Calculated properties

TiSi2O6 in C222, No. 21, +1.5% biaxial strain in the (001) plane by MACE-MPA-0 (machine-learned potential) -> volume 16 Å3/atom
MgZnO2 in R-3m by PBE -> volume 10 Å3/atom
Sc2InAl2N5 in I4/mmm, No. 139, -1% uniaxial strain along [001] by MACE-MPA-0+D3(BJ) (machine-learned potential) -> volume 11 Å3/atom
Fe2N in P-31m by PBE -> volume 9 Å3/atom; vs measured: volume = 9.75 Å³/atom (diffraction)
Na2CuClBr2 in P3m1, No. 156 by LDA -> volume 21 Å3/atom
Lu2O3 in P-3m1 by r2SCAN -> volume 13 Å3/atom; vs measured: Lu2O3 (I213): volume = 13.94 Å³/atom (diffraction)
Ti2NbN3 in Cmcm by MACE-MPA-0 (machine-learned potential) -> volume 10 Å3/atom
Ni3Al in Fm-3m, No. 225 by PET-OMat-S (machine-learned potential) -> volume 11 Å3/atom